Task: estimate the HSE06 hybrid DFT result for Ge2O8TiZr (Cmm2) (on the lattice of Hf2ZrTiO8).
Answer: computed smallest direct gap 3.330 eV

When unstrained AgInO2 (3-layer polytype, R-3m) is measured, the smallest direct gap is 3.0 eV (powder, diffuse reflectance).
Q: What does r2SCAN meta-GGA give for delafossite AgInO2 (R-3m) (-3% uniaxial strain along [11-20])?
A: The computed smallest direct gap is 1.457 eV.

Task: estimate the HSE06 hybrid DFT result for Rb2AuBr (R-3m) (on the lattice of Rb2AuCl).
Answer: computed smallest direct gap 3.556 eV

Q: What does r2SCAN+D3(BJ) give for I6LuSb (C2)?
A: The computed smallest direct gap is 2.753 eV.

Q: What does DFT (PBEsol) give for Rb2AgRhH6 (P-3m1)?
A: The computed smallest direct gap is 2.195 eV.

Task: estimate the DFT (PBEsol) result for F6InNaSn (P312).
Answer: computed smallest direct gap 3.004 eV

Experiment gives In2S3 (β, tetragonal, spinel type, I41/amd) a smallest direct gap of 2.03 eV.
Task: estimate the HISS result for In2S3 (Fddd).
Answer: computed smallest direct gap 2.314 eV

Q: What does HSE06 hybrid DFT give for Br6CsLiRbRh (P3m1)?
A: The computed smallest direct gap is 2.875 eV.